When the point defect Na_i in cubic CdHg3Te4 in P-43m, cubic is calculated with r²SCAN+rVV10, the relaxation volume of one Na interstitial is 22.2 Å³ and the ΔM_tot of the cell on adding one Na atom is 0.00 μ_B. We ran r²SCAN+D4 on monoclinic Zn2TeCl3 in P21/c, monoclinic and found that its computed E_g is 2.8 eV. We ran r²SCAN on tetragonal Fe4ZrSi2 in P42/mnm, tetragonal (no spin) and found that its theoretical density is 7.17 g cm⁻³, its cohesive energy is 4.98 eV per atom and its DOS at the Fermi level is 1.244 per eV per atom. In the lab, Fe4ZrSi2 (P42/mnm) shows a density of 6.63 g/cm³. We ran r²SCAN on zircon-type ErPO4 and found that its ΔH_f is -3.3 eV per atom. In the lab, ErPO4 (I41/amd) shows a formation enthalpy of -1985 kJ/mol (powder, 298 K, oxide-melt drop solution calorimetry).